Formula	Space group	System	Functional	Remark	ΔHf [eV atom⁻¹]	observed
ScGe2SbTe5	P3m1	-	rev-vdW-DF2	-	-0.42	-
ordered InTe₀.₂₅Se₀.₂₅S₀.₅	P3m1, #156	-	PBE+D3(BJ)	-	-0.47	-
ordered W₀.₅Mo₀.₅STe	-	atomically thin sheet	GGA-PBEsol	-	-0.48	-
ordered InSb₀.₆₂₅As₀.₃₇₅	Pm, #6	-	PET-OMat-S (machine-learned potential)	-	-0.15	-
Au2BrCl	I41md	-	PBE+D3(BJ)	-	-0.18	-
LuAgV4O12	P-1	-	r²SCAN+D3(BJ)	doubtful: it includes the strain energy of another functional's geometry	-2.52	-
AlInTe₃	R3̄, #148	-	WC	-	-0.30	-
AlPO₄	I4̄2m, #121	-	r²SCAN+D3(BJ)	-	-2.58	AlPO4 (P3221): formation enthalpy -1734 kJ/mol, or -2.995 eV/atom (298.15 K, HF solution calorimetry of Juza et al.)
Zr₂TiO₆	P3̄m1, #164	-	GGA-PBE	-	-3.17	-
FeCoB2	Amm2	-	r²SCAN	doubtful: it includes the strain energy of another functional's geometry	-0.24	-
TiNbPb₂O₆	I4mm, #107	-	GGA-PBEsol	-	-2.25	-
VWO₄	Cmmm, #65	-	r²SCAN	doubtful: it includes the strain energy of another functional's geometry	-2.40	-
Ta₃Al₃N₈	Pm, #6	-	rev-vdW-DF2	doubtful: it includes the strain energy of another functional's geometry	-1.30	-
RuNiCuAl3	P4mm	-	GGA-PBEsol	-	-0.55	-
VGaCu₂Se₄	I4̄, #82	-	GGA-PBEsol	-	-0.37	-
HfMoSi	P3m1	-	GGA-PBE	doubtful: it includes the strain energy of another functional's geometry	-0.09	-
CuPbP2	I-42d	-	PET-OMat-S (machine-learned potential)	-	0.14	-
HgCs₂I₄	P2₁, #4	-	LDA	doubtful: it includes the strain energy of another functional's geometry	-1.36	-
HfNb3	P-6m2	-	PET-OMAD-S (machine-learned potential)	-	0.29	-
CoPdSi₄	P4/mmm, #123	-	GGA-PBE	-	-0.35	-
BaSeS	Cc, #9	-	GGA-PBEsol	-	-1.40	-
TaOS	Cmmm, #65	-	SevenNet-0 (machine-learned potential)	-	-1.77	-
Sc2YN3	P-3m1	-	GGA-PBE	-	-1.81	-
ordered Hg₀.₅Zn₀.₅Se₀.₅Te₀.₅	R3m, #160	-	GGA-PBE	-	-0.32	-
NbVC	P3m1, #156	-	PET-OMat-S (machine-learned potential)	-	-0.45	-
ZrSnO₃	Pm3̄m, #221	initial space group: Pm-3m	SevenNet-l3i5 (machine-learned potential)	-	-2.26	-
ScLaCaO₄	I4mm, #107	-	SevenNet-l3i5 (machine-learned potential)	-	-2.75	-
Y₂ScLaO₆	P3m1, #156	-	GGA-PBE	-	-3.42	-
ordered W₀.₂₅Mo₀.₇₅S₀.₅Te₁.₅	P6̄m2, #187	-	r²SCAN+rVV10	doubtful: it includes the strain energy of another functional's geometry	-0.38	-
In2O3	Pbcn	-	LDA	doubtful: it includes the strain energy of another functional's geometry	-1.79	In2O3 (Ia-3): formation enthalpy -925.27 kJ/mol (298 K)
FeB-type MnB	Pnma, #62	-	MACE-MPA-0 (machine-learned potential)	-	-0.55	formation enthalpy -75.3 kJ/mol (orthorhombic, 298.15 K)
PbGe₂C	P3m1, #156	-	PET-MAD-S 1.6 (machine-learned potential)	doubtful: it includes the strain energy of another functional's geometry	0.51	-